Task: estimate the r2SCAN+rVV10 result for monoclinic PbZn(OH)₄ (C2).
Answer: calculated least direct gap 4.31 eV

Task: estimate the HSE06 hybrid DFT result for monoclinic KTl₂GaF₆ (C2/m).
Answer: calculated least direct gap 5.55 eV

Q: What does HSE06+D3 give for LaBiS3 (P21/m)?
A: The calculated least direct gap is 1.88 eV, the density is 6.25 g/cm³ and the energy above competing phases is 36 meV/atom.

Q: What does HSE06 hybrid DFT give for trigonal Li₂SrO₂ (P3̄m1)?
A: The calculated least direct gap is 5.93 eV.

Task: estimate the r2SCAN meta-GGA result for tetragonal iron(II) tantalate (FeTa₂O₆) (P4₂/mnm).
Answer: calculated least direct gap 0.93 eV

Task: estimate the HSE06 hybrid DFT result for Ge4As2Te7 (R-3m).
Answer: calculated least direct gap 0.43 eV

Q: What does r2SCAN meta-GGA give for Cu2UO2(PO4)2 (C2/m)?
A: The calculated least direct gap is 1.77 eV.

Measurements on LiI (P63mc) find an optical gap of 6.12 eV (film, exciton spectrum).
Task: estimate the HSE06 hybrid DFT result for hexagonal lithium iodide (LiI) (P6₃mc).
Answer: calculated least direct gap 5.47 eV

Q: What does r2SCAN+rVV10 give for monoclinic KAg₂LaTe₄ (Cc)?
A: The calculated least direct gap is 0.75 eV.

Q: What does r2SCAN+U give for tetragonal Mn₂VO₆ (P4̄2₁m)?
A: The calculated least direct gap is 0.84 eV.

Task: estimate the r2SCAN meta-GGA result for monoclinic MgMn₅As₄ (Cm).
Answer: calculated least direct gap 0.49 eV

Q: What does r2SCANh give for tetragonal CaThH₆ (P4/mmm)?
A: The calculated least direct gap is 0.98 eV, the density is 6.01 g/cm³ and the energy above competing phases is 29 meV/atom.

Task: estimate the HSE06 hybrid DFT result for orthorhombic CsTl₄I₅ (Cmmm).
Answer: calculated least direct gap 3.13 eV

Task: estimate the r2SCAN+U+rVV10 result for triclinic MnTiBr₅ (P1̄).
Answer: calculated least direct gap 1.96 eV

Task: estimate the r2SCAN meta-GGA result for rhombohedral cesium hexafluoroaluminate (Cs₃AlF₆) (R3̄).
Answer: calculated least direct gap 7.42 eV

Measurements on SiO2 (P42/mnm) find an optical gap of 8.75 eV (single crystal, 290 K, optical absorption threshold).
Task: estimate the HSE06 hybrid DFT result for tetragonal silica (SiO₂) (I4/mcm).
Answer: calculated least direct gap 7.39 eV

Task: estimate the HSE06 hybrid DFT result for tetragonal KAgPdF₆ (I4̄).
Answer: calculated least direct gap 3.48 eV

Task: estimate the HSE06 hybrid DFT result for orthorhombic TeSe₂ (P2₁2₁2).
Answer: calculated least direct gap 1.49 eV

Task: estimate the HSEsol result for K2HgSnS4 (I-42m).
Answer: calculated least direct gap 2.96 eV, density 4.36 g/cm³ and energy above competing phases -4 meV/atom

Task: estimate the DFT (PBE) result for Ba4Mo3O13 (I-43m).
Answer: calculated least direct gap 2.95 eV

Q: What does r2SCAN meta-GGA give for tetragonal Ba₃Lu₂O₅S (P4/mmm)?
A: The calculated least direct gap is 3.28 eV.

Task: estimate the r2SCAN meta-GGA result for tetragonal Na₄CrSeBr₃ (P4/nmm).
Answer: calculated least direct gap 0.13 eV

Q: What does HSE06 hybrid DFT give for Cs3Ag2AuSb2 (C2/m)?
A: The calculated least direct gap is 1.89 eV.

Task: estimate the r2SCAN meta-GGA result for monoclinic Na₂SrCo(PO₄)₂ (P2₁/c).
Answer: calculated least direct gap 1.79 eV